| Formula | Symmetry | experimental value | Theory | Remark | ΔE_f [eV atom⁻¹] |
|---|---|---|---|---|---|
| CdZnTe2 | P-4m2 | - | PBEsol | - | -0.37 |
| Ag2CuIn | P-6m2 | - | PBE | doubtful: it includes the strain energy of another functional's geometry | 0.13 |
| HgBeS2 | R3m | - | LDA | - | -0.58 |
| Na3Sc2InS6 | C2/m | - | PET-OMAD-S (machine-learned potential) | - | -1.48 |
| MgGeP2 | P3m1 | - | PET-MAD-S 1.6 (machine-learned potential) | - | -0.25 |
| L10 NiCu | P4/mmm | - | PBEsol | - | 0.05 |
| Ir3Sn2S2 | R-3m | - | r2SCAN | - | -0.31 |
| HfTi2C3 | P-3m1 | - | PBEsol | - | -0.91 |
| Ta2CuAl5 | P4/mmm | - | r2SCAN | - | -0.23 |
| Pt2Si3 | P-3m1 | - | PBE | - | -0.33 |
| Pb3GeO8 | Immm | - | PBE | - | -0.97 |
| Li2MoO4 | Fd-3m | Li2MoO4 (R-3): formation enthalpy -1520 kJ/mol (298.15 K, National Bureau of Standards evaluation of thermochemical measurements) | RPBE | - | -2.08 |